Simulation summary

LDA predicts that a 2D slab of Bi1 Sb1 Te3 (R3m) (1 monolayer) has an ionization potential of 5.13 eV.
HSEsol predicts that Al substituting for B (Al<sub>B</sub>) in a sheet of As1 B1 (1/16 substitution) (remark: doubtful: the step to a band edge, which was taken from another method's bands, may not hold here) has an ionization potential of 5.62 eV.
PBE gives the (10-11) surface of alpha-Ga2O3 (R-3c) (6.2 Å film) an ionization potential of 7.84 eV.
PBE predicts that a 2D slab of ordered HfSe<sub>1.5</sub>S<sub>0.5</sub> has an ionization potential of 5.70 eV.
PBE+D3(BJ) gives a 2D slab of In1 Sb1 Te3 (R3m) (2-layer) (remark: doubtful) an ionization potential of 4.33 eV.
PBE predicts that the rhombohedral GeTe (11-20) surface (12.7 Å slab) has an ionization potential of 4.78 eV.
PBE0@PBE predicts that the Al3 As3 Ga1 Sb1 (010) surface (Cm) (8.1 Å slab) has an ionization potential of 5.82 eV.
SCAN gives the wurtzite CdS (10-10) surface (18.2 Å slab) an ionization potential of 6.24 eV. Experimentally, CdS (P63mc) has an ionisation energy of 7.26 eV (photoemission).
PBEsol+D3 predicts that the (110) surface of zinc-blende BP (F-43m) (9.6 Å film) has an ionization potential of 5.57 eV.
LDA gives Cd substituting for Al (Cd<sub>Al</sub>) (next to 1 Al and 3 S) in a sheet of ordered AlSe<sub>0.5</sub>S<sub>0.5</sub> (4.17% Cd substitution) (remark: doubtful) an ionization potential of 5.83 eV.
PBE+D3(BJ) gives a 2D slab of Ga1 In1 Se1 Te1 (R3m) (1 monolayer) (remark: doubtful) an ionization potential of 5.87 eV.
HSE06@PBE predicts that a 2D slab of Sb1 Se3 Sr1 (R-3) (2-layer) has an ionization potential of 6.44 eV.
PBEsol gives the Al1 As1 Ga2 P2 (010) surface (Imm2) (7.8 Å slab) an ionization potential of 5.32 eV.
revPBE+D3(BJ) predicts that the (010) surface of Sr2CN2Cl2 (C2/m) (8.5 Å film) has an ionization potential of 4.74 eV.
r²SCAN+rVV10 predicts that a 2D slab of tetragonal AgI (P4/nmm) (1 monolayer) has an ionization potential of 5.94 eV.
HSE06 gives the In2 S3 (11-20) surface (R-3) (12.9 Å slab) an ionization potential of 7.25 eV.